Relaxed structures from a DFT study of Ca on Y's site in Y3Al5O12 (Ia-3d)

They can include metastable forms and reference structures, such as a clean host or a free molecule. Learned potentials proposed many of the starting structures, and made any amorphous part.

A periodic cell (Al20CaO48Y11, charge +1), relaxed in r2SCAN with forces of up to 0.29 eV/Å left:
80
Lattice="6.0052 6.0052 -6.0052 6.0052 6.0052 6.0052 6.0052 -6.0052 -6.0052" pbc="T T T"
O 11.64 0.7 -10.303
Al 10.503 -0.041 -9.251
Al 9.022 2.984 -9.023
O 13.249 2.491 -8.644
O 9.46 1.136 -8.438
Al 12.013 2.99 -7.512
O 8.444 3.325 -7.217
O 7.808 -0.332 -6.577
O 6.656 -4.203 -6.381
O 11.447 1.738 -6.377
O 12.599 4.198 -6.36
Al 6.023 -5.979 -6.013
Al 9.029 -1.495 -6.014
Al 6.001 0.017 -5.987
Y 9.026 1.498 -5.994
Al 9.001 4.496 -5.999
Y 14.971 4.506 -6.049
Al 12.001 5.966 -5.969
O 6.589 1.862 -5.562
O 10.285 -0.365 -5.468
O 7.782 5.619 -5.452
O 13.79 6.383 -5.411
O 8.424 -2.606 -4.793
O 14.393 2.613 -4.791
O 9.556 3.374 -4.737
Y 6.023 -2.991 -4.509
Al 5.78 3.041 -4.534
Y 12.074 3.019 -4.487
O 6.372 -0.574 -4.213
O 11.658 5.367 -4.188
O 12.393 0.631 -4.117
O 15.343 4.75 -3.692
O 8.628 1.286 -3.566
O 9.473 7.277 -3.63
O 13.238 8.39 -3.358
O 4.752 2.314 -3.341
O 6.708 4.082 -3.283
Y 4.49 -0.046 -2.998
Al 7.508 0.019 -3.007
Al 2.991 2.976 -2.988
Al 10.515 6.011 -2.99
Y 13.518 6.001 -2.985
Ca 7.588 6.204 -3.009
Y 10.52 -0.005 -2.938
Al 9.23 2.991 -2.926
O 4.784 -2.42 -2.637
O 10.888 2.379 -2.608
O 13.259 3.627 -2.618
O 8.654 -1.182 -2.409
O 2.642 1.203 -2.361
O 9.396 4.766 -2.395
O 5.752 4.863 -2.364
O 6.371 0.566 -1.767
O 11.659 6.621 -1.766
Al 12.072 3.028 -1.473
Y 12.02 9.011 -1.493
Y 5.985 2.806 -1.424
O 8.384 2.64 -1.274
O 3.631 3.378 -1.217
O 9.603 8.629 -1.219
O 4.23 -0.392 -0.584
O 10.211 0.398 -0.636
O 7.737 6.361 -0.55
O 11.422 4.231 -0.364
Y 2.992 1.486 0.035
Al 8.991 1.51 -0.02
Y 9.009 4.519 -0.034
Al 8.986 7.499 -0.011
Al 6.088 6.044 0.224
O 6.564 4.216 0.336
O 11.301 10.257 0.327
O 5.411 1.755 0.423
O 10.21 6.375 0.588
O 9.575 2.653 1.185
Al 6.01 3.005 1.526
O 8.621 4.781 2.408
O 4.817 3.654 2.65
Al 3.025 3.022 2.992
Al 7.525 5.99 3.072
O 6.37 5.378 4.243

A periodic cell (Al20CaO48Y11, charge +1), relaxed in HSE06 with forces of up to 0.11 eV/Å left:
80
Lattice="6.0052 6.0052 -6.0052 6.0052 6.0052 6.0052 6.0052 -6.0052 -6.0052" pbc="T T T"
O 11.61 0.605 -10.264
Al 9.027 -2.971 -9.012
Al 10.538 -0.022 -9.009
O 13.219 2.486 -8.643
O 9.392 1.205 -8.422
Al 11.996 3.009 -7.506
O 8.439 3.33 -7.202
O 7.803 -0.355 -6.617
O 11.431 1.762 -6.393
O 12.573 4.217 -6.355
O 6.687 -4.304 -6.329
Y 14.944 4.514 -6.059
Al 9.006 -1.483 -5.997
Y 9.029 1.459 -6.032
Al 9.117 4.36 -5.968
Al 11.992 6.004 -5.976
O 6.576 1.809 -5.68
O 10.22 -0.363 -5.378
O 13.767 6.393 -5.419
O 7.7 5.012 -5.002
O 8.394 -2.615 -4.802
O 14.452 2.655 -4.794
O 9.77 3.268 -4.776
Al 5.896 3.043 -4.65
Y 6.003 -3.025 -4.484
Y 12.081 2.951 -4.495
O 6.38 -0.574 -4.217
O 12.378 0.597 -4.187
O 11.65 5.406 -4.214
O 7.311 4.013 -4.002
O 9.387 7.236 -3.685
O 8.613 1.284 -3.576
O 15.375 4.797 -3.604
O 13.216 8.398 -3.36
O 4.904 2.487 -3.347
Al 8.994 -2.997 -3.019
Y 4.502 -0.024 -3.031
Al 7.492 0.033 -2.99
Y 10.51 -0.009 -3.014
Al 9.215 2.996 -2.982
Al 10.482 6.007 -3.027
Y 13.511 6.005 -3.004
Ca 7.507 6.17 -2.841
O 4.779 -2.386 -2.639
O 10.879 2.347 -2.582
O 13.257 3.592 -2.616
O 8.641 -1.181 -2.408
O 2.69 1.236 -2.423
O 9.409 4.752 -2.4
O 6.319 0.582 -1.77
O 5.628 5.326 -1.774
O 11.628 6.594 -1.8
Al 12.09 2.966 -1.461
Y 11.989 8.983 -1.544
Y 5.965 3.018 -1.432
O 8.328 2.683 -1.303
O 3.617 3.365 -1.187
O 9.588 8.621 -1.244
O 10.141 0.422 -0.657
O 4.105 -0.342 -0.519
O 7.8 6.374 -0.519
O 11.454 4.175 -0.346
Al 11.806 0.022 -0.009
Al 8.93 1.544 -0.039
Y 3.042 1.573 0.012
Y 9.012 4.531 -0.024
Al 6.02 5.992 0.003
Al 12.013 5.997 -0.01
Al 9.023 7.51 0.004
O 11.248 10.24 0.263
O 5.391 1.818 0.36
O 6.621 4.208 0.384
O 10.235 6.372 0.614
O 9.565 2.66 1.169
Al 6.008 3.013 1.516
O 8.633 4.793 2.426
O 4.794 3.631 2.637
Al 9.006 2.995 2.991
Al 7.522 6.021 3.032
O 6.402 5.434 4.283

A periodic cell (Al20CaO48Y11, charge -1), relaxed in HSE06:
80
Lattice="6.0052 6.0052 -6.0052 6.0052 6.0052 6.0052 6.0052 -6.0052 -6.0052" pbc="T T T"
O 11.612 0.631 -10.247
Al 10.533 0 -9.011
O 13.229 2.466 -8.644
O 9.375 1.209 -8.413
Al 12.015 3.013 -7.508
O 8.405 3.356 -7.224
O 7.803 -0.366 -6.615
O 6.612 -4.209 -6.382
O 11.405 1.798 -6.376
O 12.616 4.218 -6.362
Al 9.015 -1.505 -6.015
Al 6.007 -0.005 -6.008
Y 9.016 1.499 -6.009
Al 9.007 4.501 -6.019
Y 15.019 4.505 -6.007
Al 6.013 6.006 -5.994
O 6.611 1.786 -5.655
O 7.794 5.637 -5.471
O 10.218 -0.366 -5.4
O 13.808 6.369 -5.4
O 8.405 -2.629 -4.801
O 14.411 2.648 -4.793
O 9.617 3.368 -4.804
Y 6.009 -3.032 -4.494
Al 6.01 2.991 -4.509
Y 12.005 3.003 -4.507
O 6.376 -0.594 -4.215
O 12.365 0.609 -4.211
O 11.646 5.408 -4.215
O 8.656 1.205 -3.616
O 15.381 4.794 -3.603
O 9.41 7.241 -3.637
O 4.787 2.396 -3.376
O 7.222 3.539 -3.372
O 13.217 8.399 -3.37
Y 4.506 -0.001 -3.005
Al 7.516 0 -3.005
Y 10.509 -0.001 -3.006
Al 3.003 3.002 -3.001
Al 9.003 3.015 -3.002
Ca 7.508 6.004 -3.005
Al 10.487 6.005 -3.005
Y 13.514 6.005 -3.005
Al 9.003 8.994 -3.009
O 4.788 -2.397 -2.635
O 10.803 2.393 -2.641
O 13.217 3.61 -2.641
O 8.656 -1.205 -2.395
O 2.635 1.209 -2.413
O 9.41 4.767 -2.374
O 6.375 0.593 -1.796
O 5.606 5.373 -1.769
O 11.646 6.601 -1.795
Y 6.01 3.029 -1.516
Al 12.007 3.007 -1.502
Y 12.005 9.006 -1.506
O 8.405 2.627 -1.209
O 3.596 3.351 -1.213
O 9.617 8.64 -1.206
O 4.223 -0.37 -0.609
O 10.22 0.364 -0.61
O 7.794 6.371 -0.541
O 11.42 4.211 -0.353
Al 6.008 0.004 -0.003
Y 3 1.489 0.025
Al 9.014 1.502 0.003
Y 9.006 4.514 -0.032
Al 6.013 6.003 -0.017
Al 9.007 7.507 0.007
O 5.415 1.792 0.347
O 6.612 4.208 0.371
O 11.405 10.211 0.364
O 10.228 6.374 0.603
O 9.601 2.651 1.207
Al 6.002 2.996 1.496
O 8.64 4.795 2.406
O 4.798 3.61 2.635
Al 9.008 3.002 2.996
Al 7.5 6.004 2.999
O 6.359 5.394 4.204

A periodic cell (Al20CaO48Y11, net moment 1 μB), relaxed in HSE06:
80
Lattice="6.0052 6.0052 -6.0052 6.0052 6.0052 6.0052 6.0052 -6.0052 -6.0052" pbc="T T T"
O 11.637 0.608 -10.207
Al 10.443 0.032 -9.1
O 13.237 2.465 -8.652
O 9.351 1.214 -8.423
Al 12.021 3.003 -7.51
O 8.406 3.359 -7.224
O 7.804 -0.361 -6.614
O 6.607 -4.216 -6.362
O 11.424 1.781 -6.372
O 12.617 4.211 -6.364
Al 9.018 -1.491 -6.018
Y 9.003 1.508 -6.007
Al 9.016 4.503 -6.023
Y 15.007 4.492 -6.021
Al 6.026 5.993 -5.996
Al 12.013 5.989 -5.999
O 6.61 1.787 -5.648
O 7.809 5.644 -5.467
O 10.242 -0.358 -5.431
O 13.804 6.366 -5.401
O 8.419 -2.627 -4.818
O 14.405 2.626 -4.8
O 9.617 3.37 -4.803
Y 6.021 -3.006 -4.496
Al 6.013 2.998 -4.506
Y 12.008 3.013 -4.496
O 6.371 -0.6 -4.219
O 12.378 0.612 -4.177
O 11.646 5.39 -4.212
O 8.655 1.205 -3.622
O 15.357 4.787 -3.638
O 9.425 7.242 -3.644
O 4.798 2.384 -3.374
O 7.219 3.564 -3.357
O 13.213 8.411 -3.377
Ca 7.576 6.022 -3.056
Y 4.504 -0.013 -3.013
Al 7.519 -0.007 -3.017
Y 10.511 0.012 -2.966
Al 9.015 3.019 -3.007
Al 10.498 6.002 -3.003
Y 13.486 6.003 -3.001
O 4.788 -2.405 -2.634
O 10.806 2.39 -2.634
O 13.232 3.598 -2.629
O 8.659 -1.202 -2.398
O 2.65 1.22 -2.384
O 9.418 4.768 -2.373
O 6.383 0.588 -1.797
O 11.646 6.606 -1.794
O 5.468 5.344 -1.75
Y 6.067 2.901 -1.514
Al 12.013 3 -1.495
Y 12.005 9.005 -1.506
O 8.412 2.61 -1.214
O 3.665 3.416 -1.239
O 9.611 8.631 -1.217
O 4.231 -0.372 -0.613
O 10.227 0.357 -0.589
O 7.756 6.353 -0.575
O 11.421 4.213 -0.358
Y 3.012 1.492 0.019
Al 9.016 1.493 0.009
Y 9.016 4.501 -0.04
Al 12.009 6.003 -0.006
Al 8.99 7.495 -0.014
Al 6.038 6.027 0.09
O 6.591 4.207 0.338
O 5.415 1.775 0.36
O 11.409 10.214 0.368
O 10.21 6.365 0.588
O 9.609 2.642 1.209
Al 5.994 3.004 1.493
O 8.637 4.801 2.403
O 4.797 3.627 2.631
Al 3.008 2.994 2.992
Al 8.999 3.012 2.993
Al 7.515 6.009 3.031
Al 9.016 9.001 2.985
O 6.368 5.395 4.219

A periodic cell (Al20CaO48Y11, charge +3, net moment 2 μB), relaxed in HSE06 with forces of up to 0.28 eV/Å left:
80
Lattice="6.0052 6.0052 -6.0052 6.0052 6.0052 6.0052 6.0052 -6.0052 -6.0052" pbc="T T T"
O 11.632 0.562 -10.241
Al 8.984 -2.982 -8.959
Al 10.534 -0.092 -9.016
Al 9.033 2.943 -9.024
O 13.172 2.567 -8.645
O 9.415 1.164 -8.418
Al 11.957 3.046 -7.487
O 8.447 3.309 -7.257
O 7.798 -0.401 -6.64
O 11.429 1.769 -6.376
O 6.57 -4.196 -6.336
O 12.576 4.22 -6.337
Al 6.057 -0.01 -6.052
Y 9.013 1.434 -6.073
Al 9.073 4.418 -6.074
Y 14.949 4.506 -6.063
Al 9.005 -1.514 -6
Al 12.012 6.008 -5.987
O 6.685 1.761 -5.68
O 7.65 5.476 -5.689
O 10.221 -0.39 -5.394
O 13.786 6.382 -5.405
Al 5.291 2.443 -4.884
O 8.375 -2.615 -4.797
O 14.412 2.654 -4.78
O 9.61 3.315 -4.785
Y 5.983 -2.96 -4.491
Y 12.087 2.968 -4.496
O 6.318 -0.593 -4.224
O 12.368 0.569 -4.192
O 11.629 5.411 -4.218
O 9.304 7.242 -3.715
O 8.621 1.159 -3.621
O 15.359 4.754 -3.598
O 13.252 8.384 -3.385
O 4.833 2.406 -3.243
O 8.477 4.417 -3.216
Al 10.56 6.222 -3.113
Al 8.974 -2.962 -3.028
Y 10.519 -0.104 -3.041
Al 7.471 -0.043 -3.006
Al 9.183 2.682 -2.953
Y 13.544 5.982 -3.025
Y 4.503 -0.025 -2.895
Ca 7.388 6.398 -2.771
O 4.748 -2.38 -2.627
O 10.867 2.345 -2.62
O 13.215 3.61 -2.615
O 8.648 -1.2 -2.413
O 2.637 1.222 -2.384
O 9.461 4.862 -2.377
O 6.383 0.592 -1.767
O 5.649 5.292 -1.778
O 11.638 6.645 -1.814
Al 12.018 3.038 -1.466
Y 12.113 9.03 -1.523
Y 5.941 2.987 -1.432
O 8.415 2.669 -1.275
O 9.507 8.603 -1.285
O 3.6 3.343 -1.181
O 4.19 -0.357 -0.571
O 10.183 0.362 -0.65
O 7.808 6.313 -0.507
O 11.315 4.28 -0.385
Al 11.859 0.038 0.027
Y 2.946 1.526 -0.011
Al 8.981 1.496 -0.015
Al 5.99 5.954 0.018
Al 8.914 7.549 -0.038
Y 8.955 4.489 0.127
O 11.203 10.034 0.327
O 5.381 1.795 0.377
O 6.633 4.181 0.39
O 10.354 6.775 0.671
O 9.601 2.621 1.193
Al 6.017 2.983 1.517
O 8.663 4.815 2.37
O 4.822 3.602 2.663
Al 7.531 6.024 3.001
O 6.446 5.393 4.293

A periodic cell (Al20CaO48Y11, net moment 1 μB), relaxed in HSE06 with forces of up to 0.13 eV/Å left:
80
Lattice="6.0052 6.0052 -6.0052 6.0052 6.0052 6.0052 6.0052 -6.0052 -6.0052" pbc="T T T"
O 11.597 0.631 -10.248
Al 10.52 -0.003 -9.011
Al 9.007 2.996 -9.006
Al 14.979 3.025 -8.982
O 13.23 2.443 -8.65
O 9.373 1.206 -8.403
Al 12.011 3.004 -7.514
O 8.402 3.355 -7.224
O 7.804 -0.38 -6.6
O 6.6 -4.208 -6.395
O 11.405 1.792 -6.376
O 12.616 4.215 -6.377
Al 9.017 -1.517 -6
Al 6.012 -0.004 -5.997
Y 9.014 1.49 -6.017
Al 8.999 4.501 -6.018
Y 15.019 4.51 -6.003
O 6.611 1.785 -5.641
O 7.787 5.646 -5.466
O 10.219 -0.376 -5.386
O 13.811 6.379 -5.418
O 8.42 -2.671 -4.794
O 14.408 2.644 -4.794
O 9.602 3.368 -4.802
Y 5.998 -3.032 -4.503
Al 6.007 2.997 -4.504
Y 12.018 3.004 -4.517
O 6.373 -0.615 -4.215
O 12.36 0.615 -4.204
O 11.681 5.396 -4.228
O 8.649 1.192 -3.618
O 15.379 4.793 -3.613
O 9.449 7.197 -3.617
O 4.789 2.399 -3.37
O 7.228 3.558 -3.368
O 13.218 8.396 -3.368
Y 4.509 -0.002 -3.005
Al 7.504 -0.005 -3.006
Y 10.508 -0.006 -3.008
Al 8.972 2.967 -3.038
Al 15.013 3.004 -3.01
Ca 7.437 6.005 -3.008
Al 10.59 6.01 -3.01
Y 13.542 6.002 -3.006
O 4.787 -2.404 -2.641
O 10.777 2.442 -2.646
O 13.218 3.608 -2.645
O 8.649 -1.202 -2.395
O 2.634 1.206 -2.409
O 9.462 4.801 -2.397
O 6.374 0.609 -1.799
O 5.594 5.37 -1.77
O 11.679 6.61 -1.786
Y 5.999 3.029 -1.508
Al 12.005 3.019 -1.507
Y 12.018 9.002 -1.496
O 8.424 2.668 -1.219
O 3.593 3.357 -1.219
O 9.603 8.636 -1.211
O 4.219 -0.372 -0.611
O 10.22 0.371 -0.628
O 7.789 6.357 -0.547
O 11.39 4.222 -0.372
Y 2.972 1.483 -0.051
Al 6.014 0 -0.016
Al 9.018 1.512 -0.013
Al 6.004 6.002 -0.007
Al 9 7.503 0.005
Y 8.973 4.515 0.054
O 5.389 1.779 0.362
O 6.6 4.204 0.383
O 11.404 10.213 0.364
O 10.223 6.371 0.606
O 9.598 2.642 1.213
Al 5.999 2.981 1.5
O 8.639 4.794 2.403
O 4.773 3.561 2.639
Al 7.497 6.003 3
O 6.354 5.386 4.197
Al 6.005 6.004 6.003

A periodic cell (Al20CaO48Y11, charge +2, net moment 1 μB), relaxed in HSE06 with forces of up to 0.11 eV/Å left:
80
Lattice="6.0052 6.0052 -6.0052 6.0052 6.0052 6.0052 6.0052 -6.0052 -6.0052" pbc="T T T"
O 11.578 0.584 -10.276
Al 10.534 0.02 -8.98
Al 9.019 2.96 -9.018
O 13.249 2.462 -8.671
O 9.367 1.212 -8.381
Al 12.04 2.967 -7.503
O 8.405 3.344 -7.22
O 7.775 -0.369 -6.644
O 6.599 -4.247 -6.404
O 11.454 1.746 -6.354
O 12.592 4.221 -6.375
Al 8.954 -1.528 -6.077
Al 6.037 -0.067 -5.992
Y 8.961 1.491 -5.975
Al 9 4.482 -6.001
Y 14.902 4.582 -5.997
Al 11.984 6.024 -5.981
Al 11.76 -0.064 -5.946
O 6.611 1.778 -5.672
O 7.749 5.589 -5.49
O 10.112 -0.413 -5.356
O 13.788 6.374 -5.393
O 8.363 -2.665 -4.896
O 9.585 3.354 -4.781
O 14.313 2.774 -4.703
Al 6.058 3.042 -4.582
Y 5.992 -3.081 -4.507
Y 11.966 3.032 -4.494
O 12.393 0.555 -4.284
O 6.419 -0.666 -4.19
O 11.62 5.413 -4.2
O 4.656 2.344 -3.718
O 9.394 7.249 -3.668
O 8.644 1.187 -3.58
O 15.373 4.82 -3.551
O 7.173 3.54 -3.367
O 13.235 8.393 -3.416
Al 8.953 -3.001 -3.214
Ca 7.501 5.98 -3.157
Al 7.523 -0.034 -2.982
Y 10.503 0.002 -2.963
Al 8.985 3.004 -2.981
Al 10.461 6.016 -2.981
Y 13.482 6.021 -2.986
Y 4.548 -0.198 -2.896
Al 14.906 3.102 -2.928
O 4.788 -2.458 -2.618
O 10.778 2.382 -2.642
O 13.172 3.642 -2.583
O 2.675 1.202 -2.491
O 8.678 -1.283 -2.371
O 9.343 4.8 -2.32
O 6.365 0.608 -1.795
O 11.599 6.628 -1.755
O 5.679 5.444 -1.726
Y 12.172 9.032 -1.552
Y 6.025 3.027 -1.511
Al 11.969 2.982 -1.492
O 3.639 3.349 -1.254
O 8.373 2.64 -1.194
O 9.46 8.254 -0.994
O 8.614 7.249 -0.847
O 4.209 -0.386 -0.588
O 10.179 0.356 -0.636
O 11.394 4.18 -0.342
Al 11.978 -0.006 -0.026
Y 2.97 1.451 -0.033
Al 8.994 1.502 -0.004
Y 9.07 4.452 0.014
O 5.409 1.82 0.33
O 6.614 4.268 0.345
O 11.305 10.147 0.253
O 10.279 6.192 0.755
Al 9.614 7.747 0.898
O 9.618 2.637 1.191
Al 5.992 3.008 1.49
O 8.633 4.742 2.407
O 4.775 3.55 2.687
Al 7.514 5.984 2.969
O 6.365 5.395 4.178

A periodic cell (Al20CaO48Y11, charge +1), relaxed in DD-RSH-CAM with forces of up to 0.26 eV/Å left:
80
Lattice="6.0052 6.0052 -6.0052 6.0052 6.0052 6.0052 6.0052 -6.0052 -6.0052" pbc="T T T"
O 11.605 0.592 -10.266
Al 9.031 -2.973 -9.013
Al 10.533 -0.024 -9.013
O 13.216 2.498 -8.646
O 9.389 1.203 -8.436
Al 11.998 3.009 -7.507
O 8.458 3.324 -7.198
O 7.806 -0.351 -6.602
O 11.446 1.765 -6.393
O 12.557 4.213 -6.352
O 6.674 -4.299 -6.327
Y 14.942 4.515 -6.065
Al 9.005 -1.482 -5.995
Y 9.033 1.464 -6.035
Al 9.118 4.344 -5.954
Al 11.989 6.003 -5.978
O 6.556 1.813 -5.687
O 10.219 -0.362 -5.391
O 13.764 6.393 -5.438
O 7.709 4.997 -5.005
O 8.411 -2.616 -4.801
O 14.467 2.658 -4.798
O 9.765 3.252 -4.769
Al 5.895 3.057 -4.667
Y 6 -3.027 -4.481
Y 12.082 2.946 -4.497
O 6.379 -0.555 -4.214
O 12.379 0.585 -4.185
O 11.655 5.422 -4.216
O 7.301 4.01 -4.017
O 9.391 7.234 -3.669
O 8.617 1.281 -3.556
O 15.369 4.795 -3.589
O 4.913 2.512 -3.356
O 13.213 8.413 -3.356
Al 8.993 -2.999 -3.016
Y 4.505 -0.027 -3.031
Al 7.491 0.034 -2.987
Y 10.509 -0.01 -3.015
Al 9.229 2.99 -2.972
Al 10.486 6.003 -3.029
Y 13.513 6.005 -3.005
Ca 7.507 6.163 -2.847
O 4.782 -2.399 -2.641
O 10.89 2.357 -2.583
O 13.26 3.572 -2.618
O 8.64 -1.18 -2.42
O 2.694 1.234 -2.434
O 9.415 4.75 -2.413
O 6.316 0.572 -1.771
O 5.622 5.342 -1.776
O 11.63 6.579 -1.802
Al 12.092 2.967 -1.46
Y 11.986 8.98 -1.542
Y 5.96 3.026 -1.433
O 8.34 2.683 -1.299
O 3.605 3.361 -1.179
O 9.573 8.623 -1.24
O 10.131 0.423 -0.649
O 4.096 -0.35 -0.493
O 7.803 6.369 -0.507
O 11.474 4.173 -0.342
Al 11.791 0.032 -0.014
Al 8.928 1.545 -0.038
Y 3.049 1.571 0.021
Y 9.013 4.527 -0.027
Al 6.021 5.995 0.001
Al 12.014 5.999 -0.008
Al 9.022 7.508 0.003
O 11.253 10.247 0.244
O 5.404 1.827 0.357
O 6.603 4.209 0.385
O 10.232 6.369 0.601
O 9.545 2.663 1.169
Al 6.009 3.016 1.519
O 8.635 4.796 2.445
O 4.794 3.62 2.639
Al 9.006 2.997 2.994
Al 7.523 6.023 3.034
O 6.396 5.455 4.28

A periodic cell (Al20CaO48Y11, net moment 1 μB), relaxed in DD-RSH-CAM with forces of up to 0.11 eV/Å left:
80
Lattice="6.0052 6.0052 -6.0052 6.0052 6.0052 6.0052 6.0052 -6.0052 -6.0052" pbc="T T T"
O 11.595 0.622 -10.252
Al 10.525 -0.006 -9.013
Al 9.009 2.987 -8.998
Al 14.993 2.994 -9.004
O 13.212 2.475 -8.652
O 9.373 1.198 -8.412
Al 12.005 3.014 -7.51
O 8.42 3.352 -7.222
O 7.794 -0.376 -6.599
O 6.582 -4.2 -6.388
O 11.418 1.794 -6.378
O 12.597 4.213 -6.364
Al 6.004 -6.003 -6.005
Al 9.007 -1.512 -6.009
Al 6.001 -0.002 -6
Y 9.015 1.483 -6.029
Al 8.998 4.498 -6.014
Y 15.02 4.501 -6.005
O 6.599 1.788 -5.64
O 7.787 5.644 -5.491
O 10.216 -0.374 -5.413
O 13.818 6.37 -5.431
O 8.421 -2.648 -4.8
O 14.423 2.64 -4.798
O 9.575 3.351 -4.798
Y 5.998 -3.026 -4.501
Al 6.022 3.003 -4.499
Y 12.016 2.994 -4.519
O 6.359 -0.607 -4.218
O 12.362 0.602 -4.207
O 11.672 5.437 -4.223
O 8.648 1.159 -3.602
O 15.377 4.793 -3.593
O 9.377 7.208 -3.604
O 4.804 2.421 -3.365
O 7.254 3.543 -3.356
O 13.219 8.409 -3.365
Al 10.584 6.123 -3.057
Y 10.512 -0.052 -3.022
Y 4.507 0.006 -2.994
Al 7.5 -0.038 -3.007
Al 8.966 2.884 -3.04
Y 13.541 5.995 -3.005
Ca 7.428 6.074 -3.028
O 10.773 2.459 -2.652
O 13.212 3.59 -2.651
O 4.78 -2.411 -2.637
O 8.651 -1.222 -2.407
O 2.641 1.207 -2.422
O 9.539 4.761 -2.383
O 6.376 0.574 -1.802
O 5.6 5.382 -1.772
O 11.668 6.618 -1.795
Y 5.997 3.038 -1.506
Al 12 3.014 -1.511
Y 12.023 9.017 -1.494
O 8.44 2.662 -1.211
O 3.58 3.356 -1.215
O 9.597 8.632 -1.209
O 4.217 -0.37 -0.586
O 10.218 0.361 -0.62
O 7.804 6.344 -0.554
O 11.385 4.224 -0.39
Al 6.02 0.005 -0.015
Y 2.984 1.493 -0.002
Al 9.021 1.502 -0.012
Al 6.004 6.005 -0.022
Al 9.002 7.499 0.001
Y 8.953 4.504 0.112
O 5.421 1.793 0.355
O 6.595 4.209 0.382
O 11.424 10.212 0.367
O 10.215 6.365 0.598
O 9.585 2.632 1.22
Al 6.005 2.991 1.503
O 8.636 4.795 2.417
O 4.795 3.575 2.642
Al 7.5 6.013 3.002
Al 9.011 9.006 2.998
O 6.357 5.405 4.192

A periodic cell (Al20CaO48Y11, charge -1), relaxed in DD-RSH-CAM with forces of up to 0.14 eV/Å left:
80
Lattice="6.0052 6.0052 -6.0052 6.0052 6.0052 6.0052 6.0052 -6.0052 -6.0052" pbc="T T T"
O 11.604 0.615 -10.25
Al 10.529 -0.001 -9.011
O 13.226 2.49 -8.644
O 9.369 1.207 -8.428
Al 12.014 3.015 -7.508
O 8.422 3.352 -7.222
O 7.805 -0.361 -6.603
O 6.598 -4.21 -6.381
O 11.418 1.804 -6.371
O 12.6 4.216 -6.359
Al 9.011 -1.503 -6.012
Al 6.008 -0.007 -6.008
Y 9.012 1.497 -6.009
Al 9.007 4.503 -6.022
Y 15.021 4.504 -6.007
Al 6.01 6.005 -5.996
O 6.594 1.788 -5.657
O 7.794 5.637 -5.496
O 10.214 -0.362 -5.413
O 13.811 6.366 -5.416
O 8.419 -2.63 -4.801
O 14.426 2.651 -4.794
O 9.604 3.365 -4.811
Y 6.011 -3.042 -4.498
Al 6.008 2.989 -4.507
Y 12.007 3.004 -4.5
O 6.371 -0.581 -4.213
O 12.364 0.597 -4.206
O 11.65 5.421 -4.216
O 8.66 1.198 -3.602
O 15.374 4.796 -3.589
O 9.417 7.243 -3.621
O 4.79 2.409 -3.37
O 7.222 3.514 -3.372
O 13.216 8.412 -3.367
Y 4.504 -0.001 -3.007
Al 7.513 -0.001 -3.006
Y 10.515 -0.001 -3.006
Al 3.003 3.001 -3
Al 9.006 3.014 -3.005
Ca 7.507 6.004 -3.006
Al 10.493 6.004 -3.005
Y 13.51 6.003 -3.006
Al 9.005 8.994 -3.007
O 4.79 -2.412 -2.641
O 10.808 2.405 -2.643
O 13.217 3.596 -2.643
O 8.659 -1.199 -2.409
O 2.639 1.206 -2.425
O 9.417 4.765 -2.39
O 6.372 0.579 -1.798
O 5.598 5.389 -1.765
O 11.65 6.589 -1.796
Y 6.01 3.041 -1.516
Al 12.01 3.006 -1.503
Y 12.006 9.007 -1.508
O 8.419 2.629 -1.211
O 3.58 3.352 -1.208
O 9.604 8.643 -1.202
O 4.221 -0.366 -0.596
O 10.213 0.361 -0.598
O 7.795 6.372 -0.516
O 11.435 4.207 -0.352
Al 6.008 0.005 -0.003
Y 2.999 1.489 0.036
Al 9.012 1.503 0.001
Y 9.006 4.514 -0.039
Al 6.012 6.004 -0.015
Al 9.008 7.507 0.01
O 5.431 1.797 0.346
O 6.598 4.207 0.369
O 11.419 10.205 0.361
O 10.227 6.37 0.59
O 9.586 2.652 1.204
Al 6.005 2.998 1.497
O 8.645 4.797 2.42
O 4.802 3.598 2.637
Al 9.008 3.002 2.994
Al 7.503 6.004 2.999
O 6.358 5.407 4.199
